Volume, by material and method

CaNiH3 (Pm-3m): experiment: 8.96 Å³/atom (diffraction) | calculated: GGA-PBEsol 8.42 Å³/atom; DFT-LDA 8.161 Å³/atom; r²SCAN 8.57 Å³/atom
NH4CN7 (P21): experiment: 10.18 Å³/atom (200 K, diffraction) | calculated: r2SCAN+rVV10 9.53 Å³/atom
monoclinic tridymite (SiO2) (Cc): experiment: 14.74 Å³/atom (298 K, diffraction) | calculated: PBE0 15.38 Å³/atom; r²SCAN 14.79 Å³/atom
H14B12O12 (P21/c): experiment: 7.51 Å³/atom (293 K, diffraction) | calculated: r2SCAN+rVV10 7.21 Å³/atom